hexagonal Mg2Ni (P6222): theory against experiment

Lattice constant a: calculated: r2SCAN 5.146 Å; PBEsol 5.142 Å; PBE 5.198 Å; LDA 5.077 Å | lab: 5.19 Å (hexagonal); 5.216 Å
Formation energy: calculated: r2SCAN -0.123 eV/atom; LDA -0.178 eV/atom; PET-OMat-S (machine-learned potential) -0.169 eV/atom; PBEsol -0.155 eV/atom; MACE-MPA-0 (machine-learned potential) -0.171 eV/atom; SevenNet-l3i5 (machine-learned potential) -0.176 eV/atom; PBE -0.179 eV/atom | lab: -51.9 kJ/mol, or -0.179 eV/atom (formation enthalpy); -39.7 kJ/mol, or -0.137 eV per atom (formation enthalpy, by calorimetry); -39.57 kJ/mol, or -0.1367 eV/atom (formation enthalpy, calorimetry)
Lattice constant c: calculated: PBE 13.2 Å; r2SCAN 13.06 Å; LDA 12.9 Å; PBEsol 13.05 Å | lab: 13.21 Å (Mg2Ni type); 13.3 Å; 13.22 Å (hexagonal)
Volume: calculated: PET-OMat-S (machine-learned potential) 16.98 Å³/atom; MACE-MPA-0 (machine-learned potential) 17.32 Å³/atom; PBEsol 16.62 Å³/atom; r2SCAN 16.72 Å³/atom; SevenNet-0 (machine-learned potential) 17.08 Å³/atom; PBE 17.16 Å³/atom; SevenNet-l3i5 (machine-learned potential) 17.12 Å³/atom; PET-OMAD-S (machine-learned potential) 16.63 Å³/atom; LDA 16 Å³/atom | lab: 17.17 Å³/atom (diffraction); 17.25 Å³/atom (diffraction)
Debye temperature: calculated: r2SCAN 387 K | lab: 420 K (Ni-site Debye temperature only, from gamma-ray scattering, nuclear resonant photon scattering)
Density: calculated: r2SCAN 3.55 g/cm³; LDA 3.712 g/cm³; PBEsol 3.573 g/cm³; PBE 3.462 g/cm³ | lab: 3.43 g/cm³ (hexagonal, calculated from unit cell); 3.46 g/cm³ (Mg2Ni type)